When ZnCuPd₂ (space group P-1, #2) is calculated with PET-MAD-S 1.6 (machine-learned potential), the volume is 14 Å³ per atom.
We ran r2SCAN meta-GGA on Pd₇Mn (space group Fm-3m, #225) (remark: not the ground state) and found that its lowest optical phonon at the zone centre (negative if imaginary) is 90.76 cm⁻¹.
We ran r2SCAN meta-GGA on Nb2PtAl3 (space group P3m1) and found that its volume is 16 Å³ per atom.
When Tl₂SCl₆ (space group Immm, #71) is calculated with r2SCAN meta-GGA (remark: doubtful), the hole mass (harmonic mean over directions) is 1.988 m_e.
When Li₂ClBr (space group P-4m2, #115) is calculated with DD-r2SCANH, the theoretical band gap is 8.4 eV.
When SnZnLiNaSe₄ (space group Pc, #7) is calculated with DFT (PBEsol) (remark: without LO-TO splitting), the highest zone-center phonon frequency is 332 cm⁻¹.
When AlTlZnSeTe₃ (space group P1, #1) is calculated with DFT-LDA (remark: doubtful: the gap is so narrow that the bands may be crossed or inverted), the theoretical smallest direct gap is 0.329 eV.
We ran HSE06 hybrid DFT on ZrHfPb₂O₆ (space group Imm2, #44) and found that its theoretical band gap is 2.8 eV.
When At₂I (space group C2, #5) is calculated with rVV10, the mean distance from the I site to its 2 nearest neighbours is 3.077 Å.
We ran r2SCAN meta-GGA on Zn₂AgBa (space group R3m, #160) and found that its volume is 26 Å³ per atom.
When Cd₂Mg₂Se₃S (space group Pmm2, #25) is calculated with PET-OMat-S (machine-learned potential), the bulk modulus is 63 GPa.
We ran MACE-MPA-0 (machine-learned potential) on CsPbInCl6 (space group P312) (-2.4% uniaxial strain along [11-20], other dimensions held) (remark: without LO-TO splitting) and found that its highest zone-center phonon frequency is 255 cm⁻¹.
We ran r2SCAN+D4 on Rb2K3AgO2Te (space group Pmm2) (+3% biaxial strain in the (100) plane) and found that its energy relative to the unstrained cell is 8.724 meV/atom and its mean in-plane stress, positive in tension is 1.386 GPa.
When PtRh₂Zn (space group I4/mmm, #139) is calculated with HSE06 hybrid DFT, the theoretical band gap is 0.0 eV.
When In₂Cu₂Co (space group P3m1, #156) is calculated with DFT (PBEsol), the volume is 16 Å³ per atom.
When PdAl2 (space group Fm-3m) (+2.25% shear strain between [110] and [001]) is calculated with HSE12, the lowest optical phonon at the zone centre (negative if imaginary) is 233.0 cm⁻¹.
When orthorhombic antimony triselenide (-1% uniaxial strain along [001]) is calculated with HSE06+D3, the longest distance from Sb to its first shell of neighbours is 2.976 Å and the mean transverse strain is 0.328 %.
When Nb₄AsP₃ (space group C2, #5) (-1.5% biaxial strain in the (001) plane) is calculated with mBEEF, the density of states within about 0.2 eV of the Fermi level is 0.100 states/eV per atom.
When ReW₂TaP₄ (space group C2, #5) is calculated with HSE06 hybrid DFT (remark: doubtful: it includes the strain energy of another functional's geometry), the formation energy is -0.6 eV per atom.
We ran DFT (PBEsol) on PtNiSi2 (space group Pmc21) and found that its electron-phonon coupling constant λ is 0.257 and its electrons' mean free path at 300 K is 10.75 nm.
We ran HSE06 hybrid DFT on AlNiSc₂ (space group P4/mmm, #123) (on the lattice of Sc2NiIn) and found that its lowest optical phonon at the zone centre (negative if imaginary) is 123.0 cm⁻¹.
When MgAgKSeS (space group P-1, #2) is calculated with DFT (PBEsol), the mean electron effective mass is 0.41 electron masses.
We ran r2SCAN meta-GGA on BaRuNiGe2 (space group I-4m2) and found that its formation energy is -0.5 eV per atom.
When CdI2-type titanium ditelluride (+0.5% uniaxial strain along [1-100]) is calculated with r2SCAN+D3(BJ), the volume is 27 Å³ per atom. Experiment gives unstrained TiTe2 (P-3m1) a volume of 26.76 Å³/atom (diffraction).